DFT results

| Crystal | Symmetry | Case | Functional | Remark | Result | experimental value |
|---|---|---|---|---|---|---|
| W2Mo3S3Se7 | Cm, No. 8 | neutral v_W center (next to 2 S and 4 Se), 30-atom host supercell, chemical potentials taken from the elemental phases | rVV10 | doubtful: it relaxed to a cell whose proportions differ from the given one's by over 8% | energy of formation 4.5 eV | - |
| β-NaFeO2-type MgSiN2 | - | neutral v_Si center, 32-atom supercell | GGA-PBEsol | - | average outward movement of the atoms coordinating the defect site 0.209 Å; maximum change in position of a host atom 0.294 Å | - |
| Hg4SeTe3 | Fmm2, No. 42 | - | PET-OMat-S (machine-learned potential) | - | average volume per atom 35 Å^3/atom | - |
| Zr4Al3 | Cmmm, No. 65 | neutral Zr_Al center, 28-atom supercell | DFT-LDA | - | average DOS within approximately ±0.4 eV of the Fermi level 0.763 states/eV per atom | - |
| MgZnO2 | Pmc21 | (010) surface, 5.6 Å film | rigid-ion Morse (force field) | - | surface energy 1.2 J m-2 | - |
| InAl2P3 | P3m1, No. 156 | (11-20)-oriented surface, thickness t = 4.0 Å | HSE06@PBE | - | conduction band minimum below the vacuum level 3.4 eV | - |
| RhCo | R-3m, No. 166 | (10-11)-oriented surface, thickness t = 9.0 Å | GGA-PBE | doubtful: it includes the strain energy of another functional's geometry | surface energy 2.3 J m-2 | - |
| PbPd2As2 | P4/nmm, No. 129 | neutral Pb_Pd center (5-fold site), 30-atom host supercell, chemical potentials taken from the elemental phases | SCAN | doubtful: it includes the strain energy of another functional's geometry | energy of formation 0.9 eV | - |
| InGaNAs | P3m1, No. 156 | (11-20)-oriented surface, thickness t = 7.5 Å | optB86b-vdW | - | calculated Eg 0.6 eV | - |
| Li2IrIn | F-43m, No. 216 | neutral In_Li center (next to 4 Ir and 4 Li), 32-atom host supercell, chemical potentials taken from the elemental phases | PET-OMAD-S (machine-learned potential) | - | energy of formation -0.4 eV | - |
| TeO2 | P43212, No. 96 | (001)-oriented surface, thickness t = 7.4 Å | PBE+D3(BJ) | - | conduction band minimum below the vacuum level 3.6 eV | - |
| MgGeN2 | R-3m, No. 166 | - | revTPSS | - | calculated Eg 2.6 eV | MgGeN2 (Pna21): band gap = 4.28 eV (film, optical transmittance) |
| CoPtNi | P3m1, No. 156 | - | GGA-PBEsol | - | unit-cell parameter a 2.618 Å; lattice parameter c 6.210 Å; D_calc 14.09 g/cm^3; avg. NN distance rNN 2.481 Å; smallest interatomic separation 2.413 Å | - |
| wurtzite AlP | - | (10-10)-oriented surface, thickness t = 10.0 Å | HSE06@PBE | - | calculated Eg (direct) 2.725 eV | bulk AlP (F-43m): smallest direct gap = 3.6 eV (298 K, at zone centre) |
| CaF2-type CoSi2 | - | Zn_Co center, site fraction 1/8 | GGA-PBE | - | substitution energy E_sub 2.3 eV | - |
| SnO2 | P42/nmc, No. 137 | - | GGA-PBE | - | highest Γ-point phonon frequency of the simulation cell 682.3 cm-1 | - |